HISS run on orthorhombic Ti₃V₂Mo intermetallic (#65) (remark: not the ground state; doubtful) finished: mean atomic volume = 15.3 Å³ per atom
SevenNet-l3i5 (machine-learned potential) run on monoclinic cesium potassium tin fluoride (CsKSnF₆) (#5) finished: mean atomic volume = 24.0 Å³ per atom
MACE-MPA-0 (machine-learned potential) run on monoclinic TaNb₂W₈ intermetallic (#12) finished: mean atomic volume = 16.6 Å³ per atom
DFT (PBEsol) run on monoclinic V₄Pd₄Ag₃Au intermetallic (#5) (remark: doubtful) finished: mean atomic volume = 14.6 Å³ per atom
PET-OMat-S (machine-learned potential) run on cubic MnSnNi₆ intermetallic (#225) finished: mean atomic volume = 12.1 Å³ per atom
r2SCAN meta-GGA run on monoclinic zirconium tantalum carbide (ZrTaC₂) (#12) finished: mean atomic volume = 12.0 Å³ per atom
DFT (PBEsol) run on 15R-ZnS finished: mean atomic volume = 19.2 Å³ per atom [observed: volume 19.85 Å³/atom (15-layer polytype, diffraction)]
DFT (PBEsol) run on monoclinic InTeS (#14) finished: mean atomic volume = 27.1 Å³ per atom